{"formula": "GaBNAs", "sg": "No. 187", "case": "at a pressure of 2 GPa", "xc": "PBE+D3(BJ)", "volume [Å³/atom]": 15.8}
{"formula": "MoPb2", "sg": "I4/mmm", "xc": "MACE-MPA-0 (machine-learned potential)", "volume [Å³/atom]": 22.5}
{"formula": "YScGaN3", "sg": "No. 44", "xc": "DFT-PBEsol", "a-axis length [Å]": 3.196, "b lattice parameter [Å]": 4.663, "lattice constant c [Å]": 9.493, "mass per unit volume [g/cm^3]": 5.766, "average nearest-neighbour interatomic distance [Å]": 2.193, "shortest bond length from Y to its first coordination sphere [Å]": 2.299}
{"formula": "Y2PN", "sg": "No. 123", "xc": "MACE-MPA-0 (machine-learned potential)", "single-crystal elastic constant C44 [GPa]": 63.51, "Poisson's ratio from the Hill-averaged bulk and shear moduli": 0.227, "longitudinal wave speed cL in a polycrystal [km/s]": 6.525, "vt (polycrystal) [km/s]": 3.879, "Debye temperature from elastic constants [K]": 479.0}
{"formula": "BiFeO3", "sg": "No. 160", "xc": "DFT (LDA)", "net magnetic moment μ [μB/atom]": 0.69, "observed": "BiFeO3 (perovskite): saturation moment per atom 0.01 μB (in a saturating field, 5 K, weak ferromagnetism of canted antiferromagnet, epitaxial film, SQUID magnetometry)"}
{"formula": "Mo6Co4Ni2C", "sg": "Fd-3m", "xc": "DFT-PBE", "volume [Å³/atom]": 12.3}
{"formula": "CoRuSi2", "sg": "No. 99", "xc": "DFT-PBEsol", "N(E) within ~0.2 eV of EF [states/eV per atom]": 0.653, "Fermi-surface average of vF [10⁵ m/s]": 2.560}
{"formula": "Lu2O3", "sg": "R-3c", "xc": "revPBE+D3(BJ)", "remark": "doubtful: it includes the strain energy of another functional's geometry", "formation enthalpy [eV per atom]": -3.68, "observed": "Lu2O3 (Ia-3): formation enthalpy -1877 kJ/mol (powder, 298.15 K, assessed combustion calorimetry)"}